GGA-PBE gives CoRh in P-6m2, #187 a unit-cell parameter a of 2.658 angstrom and a c lattice constant of 4.203 angstrom.

r²SCAN predicts that Al2InP3 in Pmm2, #25 has a unit-cell parameter a of 3.964 angstrom, a unit-cell parameter b of 11.91 angstrom and a c lattice constant of 5.608 angstrom.

GGA-PBEsol predicts that a S-on-As substitution (S_As) (6-fold site) in a sheet of arsenic telluride (1 in 12) has a unit-cell parameter a of 4.010 angstrom, a unit-cell parameter b of 9.977 angstrom, a vertical height h between the lowest and highest atoms of 5.915 angstrom, an avg. dopant–NN distance (6 neighbors) of 2.799 angstrom and a change in the in-plane area per atom of 0.470 %.

r²SCAN predicts that a Sn-on-Ta substitution (Sn_Ta) in ditantalum silicide in I4/mcm, #140 (1 in 16) has a unit-cell parameter a of 6.207 angstrom, a c lattice constant of 5.040 angstrom, an avg. dopant–NN distance (15 neighbors) of 3.051 angstrom and a per-atom volume change ΔV/V0 of 0.844 %.

r²SCAN predicts that a Zr-on-Nb substitution (Zr_Nb) (8-fold site) in MoNb2W2 in Cm, #8 (10% Zr) has a unit-cell parameter a of 10.18 angstrom, a unit-cell parameter b of 3.213 angstrom, a c lattice constant of 7.203 angstrom, an avg. dopant–NN distance (8 neighbors) of 2.834 angstrom and a per-atom volume change ΔV/V0 of 0.697 %.

GGA-PBEsol predicts that GeLi2O5Ti in P4/nmm, #129 has a unit-cell parameter a of 6.609 angstrom and a c lattice constant of 4.419 angstrom. As measured, GeLi2O5Ti (P4/nmm) has a = 6.611, c = 4.437 Å (X-ray powder diffraction).

GGA-PBE predicts that barium stannate in I4/mcm, #140 has a unit-cell parameter a of 5.905 angstrom, a c lattice constant of 8.351 angstrom, a ρ of 6.934 g/cc, an average distance from each atom to its closest neighbor of 2.260 angstrom and a mean interatomic distance between barium and its 8 nearest neighbouring atoms of 2.951 angstrom. When BaSnO3 (cubic, Pm-3m) is measured, the density is 7.24 g/cm³ (298 K).

GGA-PBE predicts that Ga2Pt in I4/mmm, #139 (under -0.8% of biaxial strain in the (001) plane) has a unit-cell parameter a of 4.215 angstrom and a c lattice constant of 6.085 angstrom.